Simulation summary

## Zn3Cd2MgTe6 (space group Cm, monoclinic), ε_biax = -2.25% in the (010) plane
r2SCAN results
longest Mg–X distance (X = first-shell neighbor): 2.755 Å
out-of-plane strain normal to (010): 2.003 %

## BaIrPb (space group P4/nmm), at 8 GPa
PBEsol+SOC results
calculated VBM–CBM gap: 0.00 eV

## Ba2LaNbO6 (space group Fm-3m)
PBEsol results
average volume per atom: 16.1 Å³/atom
experimental value: Ba2LaNbO6 (C2/m): volume 16.10 Å³/atom (diffraction)

## CoNa2S2 (space group Ibam, orthorhombic)
LDA results
near-Fermi-level density of states (DOS, window half-width ≈ 0.2 eV): 0.732 states/eV per atom
spin polarization near E_F: -82.80 %
max. atomic spin moment m_s: 2.133 μ_B